Simulation summary

According to GGA-PBE, HfZrSi2Se8 in I-4m2 has a lowest optical phonon at the zone centre (negative if imaginary) of -45.25 cm⁻¹.
According to GGA-PBE, LaSi₆ in Cmcm, No. 63 has a density of states within about 0.4 eV of the Fermi level of 0.437 states/eV per atom.
At the GGA-PBEsol level, In₄N₃Cl₃ in Cm, No. 8 ((001) biaxial strain, ε = -1%) shows a lattice constant a of 14.24 Å, a lattice constant b of 3.744 Å, a lattice constant c of 7.921 Å, a density of 4.931 g/cm³, a mean distance to the nearest neighbour of 2.208 Å and a shortest distance from Cl to its first shell of neighbours of 2.411 Å.
At the r²SCAN level, FeAlO3 in R32 (at 2 GPa) shows a calculated band gap of 1.91 eV.
At the MACE-MPA-0 (machine-learned potential) level, KLaRu2O6 in Amm2 (+2.4% biaxial strain in the (001) plane) (remark: without LO-TO splitting) shows a highest zone-center phonon frequency of 522 cm⁻¹.
At the revPBE level, CoNiRuSi6 in Imm2 shows a volume of 14.0 Å³ per atom.
At the GGA-PBE level, Ti4Pt3RuSi8 in Pm shows a mean distance from the Ru site to its 6 nearest neighbours of 2.465 Å.
At the GGA-PBEsol level, Eu₃Ni₄In₄ in I4̄3m, No. 217 shows a density of states within about 0.4 eV of the Fermi level of 1.565 states/eV per atom, a spin polarisation near the Fermi level of 60.30 % and a largest spin moment on one atom of 6.563 μB.
At the GGA-PBE level, PtNiAl₃ in P3m1, No. 156 ((0001) biaxial strain, ε = +1%) shows a density of states within about 0.2 eV of the Fermi level of 0.218 states/eV per atom, an energy relative to the unstrained cell of 2.592 meV/atom and a mean in-plane stress, positive in tension of 2.792 GPa.
According to PET-MAD-S 1.6 (machine-learned potential), InGaAs2 in P3m1 (+1.5% biaxial strain in the (11-20) plane) has a volume of 26.2 Å³ per atom.
At the GGA-PBEsol level, Te2MoO9 in P-3m1 (remark: doubtful) shows a hole mass (harmonic mean over directions) of 1.257 m_e.
At the PET-OMat-S (machine-learned potential) level, ordered InP₀.₅As₀.₅ in P3m1, No. 156 (-1.5% [0001] uniaxial strain, lateral dimensions fixed) shows a lowest optical phonon at the zone centre (negative if imaginary) of 43.49 cm⁻¹.
At the GGA-PBE level, an atomically thin sheet of GeBi₂STe₃ (remark: doubtful) shows an ionization potential of 5.22 eV.
According to r2SCANh, NaNiO2 in P-1 (on the lattice of NaMnO2) has a largest spin moment on one atom of 0.939 μB. In experiments on unstrained NaNiO2 (monoclinic Jahn-Teller distorted layered structure, C2/m), the ordered moment is 1 μB (powder, for Ni, neutron diffraction).
At the SevenNet-l3i5 (machine-learned potential) level, ordered AlP₀.₂₅As₀.₇₅ in Cm, No. 8 shows a lowest optical phonon at the zone centre (negative if imaginary) of 81.09 cm⁻¹.
According to GGA-PBE, YbReMnSb₂ in P3m1, No. 156 (under 4 GPa pressure) (remark: 4f moments left out) has a net magnetic moment of 0.45 μB per atom.
According to GGA-PBEsol, zinc-blende ZnS (under uniaxial strain of +0.75% in the [111] direction) has a static dielectric constant of 9.0. When unstrained ZnS (F-43m) is measured, the static permittivity is 8 (polycrystal, hot-pressed, at 8.5-12 GHz).
According to r2SCAN+rVV10, an atomically thin sheet of TaWS₂Te₂ has a calculated band gap of 0.00 eV.
According to vdW-DF-C09, Ga₂SbCl in P6̄m2, No. 187 has a density of states within about 0.2 eV of the Fermi level of 0.254 states/eV per atom.
At the PET-OMat-S (machine-learned potential) level, GdYGe₂ in Amm2, No. 38 ((100) biaxial strain, ε = -0.5%) shows a volume of 23.3 Å³ per atom.
At the GGA-PBEsol level, Pt₃Ir₅Si₄ in P3m1, No. 156 shows a density of 15.89 g/cm³, a mean distance to the nearest neighbour of 2.428 Å, a lattice constant a of 4.008 Å, a lattice constant c of 12.46 Å and a mean distance from the Ir site to its first shell of neighbours of 2.740 Å.
At the AM05 level, gamma titanium aluminide shows a density of states within about 0.2 eV of the Fermi level of 0.896 states/eV per atom, a mean Fermi velocity of 3.714 10⁵ m/s and an energy relative to the P-6m2 structure of -159.2 meV/atom.
According to r²SCAN, CeLaCo₂Si₂ in P4mm, No. 99 (remark: doubtful: it includes the strain energy of another functional's geometry) has a formation energy of -0.64 eV per atom.
According to r²SCAN, SrGeTeS6 in P-31m has a density of 3.544 g/cm³, a mean distance to the nearest neighbour of 2.514 Å, a lattice constant a of 6.289 Å and a lattice constant c of 13.14 Å.